crystal & case & expt. & method & remark & calculated largest energy gap near the Fermi level [eV] & calculated occupied-unoccupied gap [eV] \\
\hline
tetragonal copper cadmium germanium selenide & Co-for-Cu substitution, 1-in-8 replacement & undoped Cu2CdGeSe4 (α, stannite type, I-42m): band gap 1.2 eV & TASK & doubtful: the moment doesn't fit the electron count, so bands are partly filled on this k-mesh & 0.485 & 0.000 \\
stishovite (silicon dioxide) & neutral O vacancy, biaxially strained by +1.5% in the (001) plane, cell of 24 atoms & undoped SiO2 (P42/mnm): optical gap 8.75 eV (single crystal, 290 K, optical absorption threshold) & DFT-PBE & - & 3.591 & 3.591 \\